{"compound": "rock-salt CsCl", "method": "MACE-MPA-0 (machine-learned potential)", "atomic volume [Å3/atom]": 43.7, "experimental value": "volume 43.24 Å³/atom (diffraction)"}
{"compound": "GdZnSi", "space_group": "No. 187", "method": "PET-OMat-S (machine-learned potential)", "atomic volume [Å3/atom]": 20.3}
{"compound": "Hf6FeSb2", "space_group": "No. 189", "method": "GGA-PBEsol", "atomic volume [Å3/atom]": 19.9}
{"compound": "SrCaPBr", "space_group": "No. 123", "method": "SevenNet-0 (machine-learned potential)", "atomic volume [Å3/atom]": 28.9}
{"compound": "InGa3As4", "space_group": "Amm2", "method": "GGA-PBEsol", "atomic volume [Å3/atom]": 24.3}
{"compound": "Ta2VMoO6", "space_group": "R3", "method": "GGA-PBEsol", "atomic volume [Å3/atom]": 10.7}
{"compound": "GaBSb2", "space_group": "No. 160", "method": "GGA-PBEsol", "atomic volume [Å3/atom]": 23.0}
{"compound": "Hf2ZrSnS8", "space_group": "No. 12", "method": "GGA-PBE", "atomic volume [Å3/atom]": 23.9}
{"compound": "BiSb3Te6", "space_group": "No. 8", "method": "SevenNet-l3i5+D3(BJ) (machine-learned potential)", "atomic volume [Å3/atom]": 32.0}
{"compound": "CaF2", "space_group": "Fm-3m", "method": "r²SCAN", "atomic volume [Å3/atom]": 13.4, "experimental value": "volume 13.59 Å³/atom (diffraction)"}
{"compound": "MgZnGeO4", "space_group": "Imma", "method": "GGA-PBE", "atomic volume [Å3/atom]": 10.6}
{"compound": "beta-Si3N4", "method": "GGA-PBEsol", "atomic volume [Å3/atom]": 10.5, "experimental value": "volume 10.42 Å³/atom (diffraction)"}
{"compound": "Ca2Au2Pb", "space_group": "No. 127", "method": "PET-MAD-S 1.6 (machine-learned potential)", "atomic volume [Å3/atom]": 25.4, "experimental value": "volume 24.72 Å³/atom (293 K, diffraction)"}
{"compound": "Sr2PbAl3Ge3H3", "space_group": "No. 146", "method": "PET-MAD-S 1.6 (machine-learned potential)", "atomic volume [Å3/atom]": 19.7}
{"compound": "delafossite InCuO2", "space_group": "R-3m", "method": "GGA-PBEsol", "atomic volume [Å3/atom]": 13.7, "experimental value": "volume 13.60 Å³/atom (diffraction)"}
{"compound": "GaAlSb2", "space_group": "No. 8", "method": "r²SCAN", "remark": "doubtful: the cells may differ in a second way, such as a distortion that only some of them made, so their differences needn't come from the stated change", "atomic volume [Å3/atom]": 23.0}
{"compound": "BaSrTi2O6", "space_group": "Fm-3m", "method": "GGA-PBEsol", "atomic volume [Å3/atom]": 12.4}
{"compound": "Pt4RuIrNi2Si8", "space_group": "Cm", "method": "GGA-PBEsol", "atomic volume [Å3/atom]": 13.9}
{"compound": "YSc2In2N5", "space_group": "No. 44", "method": "PET-MAD-S 1.6 (machine-learned potential)", "atomic volume [Å3/atom]": 12.5}
{"compound": "Ti2AlAs", "space_group": "No. 44", "method": "MACE-MPA-0 (machine-learned potential)", "atomic volume [Å3/atom]": 16.5}
{"compound": "Au2AgSn3", "space_group": "No. 187", "method": "MACE-MPA-0 (machine-learned potential)", "atomic volume [Å3/atom]": 24.0}
{"compound": "CsAsF6", "space_group": "No. 148", "method": "LDA", "atomic volume [Å3/atom]": 15.1}
{"compound": "NiIrSi2", "space_group": "Pmn21", "method": "PET-OMat-S (machine-learned potential)", "atomic volume [Å3/atom]": 13.5}
{"compound": "ilmenite MgSnO3", "method": "CHGNet 0.3.0 (machine-learned potential)", "atomic volume [Å3/atom]": 11.8}
{"compound": "In5AlAsNSb4", "space_group": "No. 6", "method": "GGA-PBE", "atomic volume [Å3/atom]": 30.2}
{"compound": "AlGaAs2", "space_group": "No. 123", "method": "GFN1-xTB (tight binding)", "atomic volume [Å3/atom]": 17.9}
{"compound": "Si2GeC", "space_group": "No. 115", "method": "r²SCAN", "atomic volume [Å3/atom]": 15.2}
{"compound": "SnSi5Ge6", "space_group": "No. 6", "method": "GFN1-xTB (tight binding)", "atomic volume [Å3/atom]": 23.8}
{"compound": "HfSnZrTiS8", "space_group": "No. 10", "method": "PBE+D3(BJ)", "atomic volume [Å3/atom]": 21.0}
{"compound": "AlB2P3", "space_group": "No. 36", "method": "MACE-MPA-0 (machine-learned potential)", "atomic volume [Å3/atom]": 14.2}
{"compound": "In2Ga2Sb3P", "space_group": "No. 42", "method": "PET-MAD-S 1.6 (machine-learned potential)", "atomic volume [Å3/atom]": 29.4}
{"compound": "BaSrZrTiO6", "space_group": "No. 216", "method": "GGA-PBE", "atomic volume [Å3/atom]": 13.7}